| Formula | Symmetry | Case | experiment | Method | Result |
|---|---|---|---|---|---|
| InGaAl₂Sb₄ | Cm | - | - | PBE | formation energy per atom -0.14 eV per atom |
| Li₂AuAlAs₂ | R3m | (112̄0) surface, 8.5 Å film | - | RPBE | CBM depth below vacuum 3.23 eV |
| WS₂ | P6₃/mmc | ultrathin sheet, 1 layer | WS2 (P63/mmc): smallest direct gap = 1.97 eV (roughly, as the A exciton's energy, at an unstated temperature, by spectroscopic ellipsometry, on exfoliated multilayer flakes) | PBE | computed minimum direct band gap 1.920 eV |
| ordered Hf₀.₅Zr₀.₅O₂ | Pmmn | (100) surface, 8.9 Å film | - | PBEsol | mean NN distance 2.050 angstrom; vertical distance between the film's topmost and bottommost nuclei 7.319 angstrom; minimum nearest-neighbour distance 1.998 angstrom |
| TiSnO₄ | Pmn2₁ | - | - | PBEsol | lattice parameter a 3.074 angstrom; unit-cell parameter b 9.388 angstrom; cell parameter along the c axis 4.683 angstrom; D_calc 5.665 g/cm^3; mean NN distance 1.988 angstrom; minimum nearest-neighbour distance 1.961 angstrom |
| IrBr₃ | C2/m | ultrathin sheet, 1 layer | - | r2SCAN+D3(BJ) | mean NN distance 2.494 angstrom; vertical height h between the lowest and highest atoms 2.791 angstrom; lattice parameter a 6.363 angstrom |
| Hf₂ZrTiN₄ | Pmmm | chlorine on the nitrogen site (Cl_N) (next to 4 Hf and 2 Ti), 1 in 16 | - | MACE-MPA-0 (machine-learned potential) | substitution energy 4.47 eV |
| CaMgWMoO₈ | I4̄ | - | - | PBE | D_calc 5.273 g/cm^3; mean NN distance 1.898 angstrom; lattice parameter a 5.152 angstrom; cell parameter along the c axis 11.21 angstrom; mean bond length at the Ca site for 8-fold coordination 2.427 angstrom; mean bond length at the Mg site for 8-fold coordination 2.353 angstrom |
| Li₃Ag | Fm3̄m | neutral silver vacancy defect (Vac_Ag), 32-atom cell | - | PBEsol | average outward displacement of the defect's nearest neighbors -0.052 angstrom; maximum change in position of a host atom 0.189 angstrom |
| GeSi₁₁ | P1 | - | - | PBEsol | lattice parameter a 3.865 angstrom; unit-cell parameter b 6.685 angstrom; cell parameter along the c axis 10.20 angstrom; D_calc 2.597 g/cm^3; mean NN distance 2.356 angstrom; mean bond length at the Ge site for 4-fold coordination 2.396 angstrom |
| zinc-blende MgSe | F-43m | - | band gap = 4.05 eV (zinc blende, 300 K) | HSE06@PBE | computed bandgap energy 3.56 eV |
| tetragonal ZnP₂ | - | (001) surface, 18.4 Å film | bulk ZnP2 (P43212): band gap = 2.1 eV (single crystal, indirect gap) | PBEsol | computed bandgap energy 1.36 eV |